tetragonal BaSrCa₂As₂O in I4mm | GGA-PBEsol | mean electron effective mass 0.19 electron masses
orthorhombic MgZnLa₂Ge₂ in Immm | GGA-PBEsol | bulk modulus 61 GPa
Mn4PdPtNi4 in P4/m | PBEsol+DMFT | largest lasting moment of a d shell in the paramagnet 3.598 μB | largest instantaneous moment of a d shell 3.746 μB
triclinic YGaI₂Cl₂ in P1̄, biaxial ε∥ = -1%, (001) plane | HSE (remark: doubtful) | mean electron effective mass 1.35 electron masses
tetragonal NbCo₃ in I4/mmm, P = 6 GPa | LAK (remark: doubtful: the cell isn't fully relaxed) | density of states within about 0.2 eV of the Fermi level 0.715 states/eV per atom | mean Fermi velocity 2.978 10⁵ m/s | spin polarisation near the Fermi level -53.06 % | largest spin moment on one atom 1.596 μB
orthorhombic ScInGa₂Se₆ in Imm2 | HSE | calculated smallest direct gap 0.239 eV
tetragonal SrPbO₃ in I4/mcm, cell parameters taken from SrRuO₃ | r²SCAN | calculated band gap 1.17 eV [experiment: unstrained SrPbO3 (Pnma): band gap 1.76 eV (optical)]
tetragonal K₂CdTiO₄ in I4̄, +1.12% [001]/[110] shear strain | GGA-PBEsol | calculated band gap 2.99 eV
cubic AuSnSb in P4̄3m | revTPSS | calculated band gap 0.00 eV
rhombohedral GaS in R3̄m, P = 2 GPa | rev-vdW-DF2 | volume 20.7 Å³ per atom [experiment: GaS (P63/mmc) at ambient pressure: volume 21.57 Å³/atom (diffraction)]
monoclinic Cu₃AgGa₂Al₂Te₈ in C2, biaxial ε∥ = +0.8%, (001) plane | GGA-PBEsol | volume 27.8 Å³ per atom
TaAg6Sb in P4/mmm | GGA-PBEsol | density of states within about 0.2 eV of the Fermi level 0.762 states/eV per atom | shear modulus (Hill average) 23.61 GPa | Young's modulus (Hill average) 66.38 GPa | elastic constant C11 150.0 GPa | elastic constant C12 98.05 GPa | elastic constant C13 111.4 GPa
double perovskite LiLa₂RuO₆ | TM | calculated band gap 0.53 eV
monoclinic Sb₄S₂Se₃Te in Pm | LDA (remark: doubtful: the gap is so narrow that the bands may be inverted) | hole mass (harmonic mean over directions) 0.521 m_e
monoclinic HgCN₂ in P2₁/c, P = 2 GPa | HSE | calculated band gap 3.08 eV
rhombohedral Zr₄CrN₅ in R3̄m | MACE-MPA-0 (machine-learned potential) | elastic constant C44 128.1 GPa | Poisson's ratio (Hill average) 0.281 | longitudinal speed of sound in a polycrystal 7.405 km/s | transverse speed of sound in a polycrystal 4.089 km/s | elastic Debye temperature 601.3 K